{"compound": "tetragonal SrC2", "space_group": "I4/mmm", "method": "r²SCAN", "computed energy gap [eV]": 2.01}
{"compound": "BaLaTe2", "space_group": "R-3m", "method": "r²SCAN", "computed energy gap [eV]": 0.00}
{"compound": "C2H3AgClN", "space_group": "P21/m", "system": "at 4.5 GPa", "method": "GW (G0W0@r²SCAN)", "computed energy gap [eV]": 5.06}
{"compound": "Zr2AgAs4", "space_group": "P-4m2", "method": "OFR2", "computed energy gap [eV]": 0.00}
{"compound": "Sr2GaAuN", "space_group": "P4/mmm", "method": "PBEsol", "computed energy gap [eV]": 0.00}
{"compound": "Ga3Al2P2Sb3", "space_group": "R3m", "method": "DD-RSH-CAM+SOC", "computed energy gap [eV]": 0.51}
{"compound": "PdFeOTe", "space_group": "P4/nmm", "method": "PBEsol+SOC", "computed energy gap [eV]": 0.00}
{"compound": "ordered Ga0.125Al0.875P", "space_group": "P3m1", "method": "r²SCAN", "computed energy gap [eV]": 2.06}
{"compound": "LaTi2Pd2", "space_group": "Fmmm", "method": "LDA", "computed energy gap [eV]": 0.00}
{"compound": "Ge7C", "space_group": "Amm2", "method": "SG4", "computed energy gap [eV]": 0.00}
{"compound": "Be2PN3", "space_group": "Cmc21", "system": "at 5 GPa", "method": "AM05", "computed energy gap [eV]": 4.74}
{"compound": "CuAgCdGeS2Te2", "space_group": "C2", "method": "mTASK", "computed energy gap [eV]": 0.71}
{"compound": "cadmium gallium selenide (CdGa2Se4)", "space_group": "P-42m", "experimental value": "CdGa2Se4 (defect chalcopyrite, I-4): band gap 2.43 eV (298 K)", "method": "mBJ+SOC", "computed energy gap [eV]": 1.98}
{"compound": "Ga3GeCN3", "space_group": "Pm", "system": "at 4.5 GPa", "method": "HSE12", "computed energy gap [eV]": 3.82}
{"compound": "B2PAs", "space_group": "P-4m2", "system": "+1.5% biaxial strain in the (100) plane, other dimensions held", "method": "DD-r²SCANH", "computed energy gap [eV]": 1.77}
{"compound": "PdRh2", "space_group": "P-3m1", "method": "LDA", "computed energy gap [eV]": 0.00}
{"compound": "RbVOBr4", "space_group": "C2", "method": "HSE06", "computed energy gap [eV]": 1.91}
{"compound": "YC6", "space_group": "R-3m", "method": "HSE06", "computed energy gap [eV]": 0.00}
{"compound": "antiperovskite Mg3NSb", "system": "on the lattice of Mg3NBi", "experimental value": "Mg3NSb (Pm-3m): smallest direct gap 1.3 eV (film, 295 K, optical absorption onset)", "method": "WC", "computed energy gap [eV]": 0.72}
{"compound": "Sr2Y", "space_group": "R-3m", "method": "HSE06", "computed energy gap [eV]": 0.00}
{"compound": "SrAg5", "space_group": "F-43m", "system": "at 1 GPa", "method": "HISS", "computed energy gap [eV]": 0.00}
{"compound": "CsRb2TlCl6", "space_group": "R3", "method": "WC", "computed energy gap [eV]": 2.47}
{"compound": "BaZnTe2O7", "space_group": "Ama2", "system": "-3% biaxial strain in the (001) plane, other dimensions held", "method": "r²SCAN", "computed energy gap [eV]": 2.54}
{"compound": "IrGe2", "space_group": "Fm-3m", "system": "on the lattice of IrSn2", "method": "HSE06", "computed energy gap [eV]": 0.00}
{"compound": "ScHf4Cu", "space_group": "P4/mmm", "method": "PBEsol", "computed energy gap [eV]": 0.00}
{"compound": "Cd4MgS4Se", "space_group": "R3m", "system": "+0.8% biaxial strain in the (11-20) plane", "method": "PBEsol", "computed energy gap [eV]": 0.75}
{"compound": "LuScTa2O8", "space_group": "C2", "method": "HSE06", "computed energy gap [eV]": 5.53}
{"compound": "ramsdellite titanium dioxide", "system": "+2.4% biaxial strain in the (100) plane, other dimensions held", "experimental value": "unstrained TiO2 (phase not stated): band gap 3.22 eV", "method": "HSE06", "computed energy gap [eV]": 4.04}
{"compound": "Sr4PtPd", "space_group": "C2/m", "method": "HSE06", "computed energy gap [eV]": 0.00}
{"compound": "Ca2La4CoNi3", "space_group": "Cm", "system": "-2% biaxial strain in the (001) plane", "method": "HSE06", "computed energy gap [eV]": 0.00}
{"compound": "ZrMoNbN3", "space_group": "P3m1", "method": "HSE06", "computed energy gap [eV]": 0.00}
{"compound": "CuAgB2S4", "space_group": "I-4", "system": "+2.4% biaxial strain in the (100) plane, other dimensions held", "method": "r²SCANh", "computed energy gap [eV]": 2.91}